HSE run on CuAu-ordered CuInS₂ finished: theoretical band-gap energy = 1.21 eV [experimental value: CuInS2 (chalcopyrite, I-42d): band gap = 1.5 eV (298 K)]
GGA-PBEsol run on Ti6AuPd (Pm-3) finished: K0 = 151 GPa
PET-OMat-S (machine-learned potential) run on cubic cesium potassium mercury telluride (CsKHgTe) (F4̄3m) finished: longitudinal wave velocity of the polycrystalline aggregate = 1.968 km/s, transverse wave speed cT in a polycrystalline solid = 1.045 km/s, Debye temperature from elastic constants = 99.52 K
PET-MAD-S 1.6 (machine-learned potential) run on BeAl2Te3Se (P1), -1.5% uniaxial strain along [100] finished: strain energy = 0.846 meV/atom, tension-positive uniaxial stress = -0.646 GPa
LDA run on NbSn3S2Se6 (P3m1) (remark: doubtful: it relaxed to a cell whose proportions differ from the given one's by over 8%) finished: enthalpy of formation = -0.33 eV/atom
DD-RSH-CAM run on wurtzite-derived BeSiN₂, +0.8% biaxial strain in the (001) plane finished: theoretical smallest direct gap = 7.824 eV
r²SCAN+D3(BJ) run on monoclinic Ca₃AlGa₂Si₂NbO₁₄ (C2) (remark: doubtful) finished: electron effective mass = 1.84 m_e
r²SCAN run on CsNaS (R-3m) finished: cell volume per atom = 34.6 Å^3/atom [experimental value: CsNaS (P4/nmm): volume = 30.43 Å³/atom (diffraction)]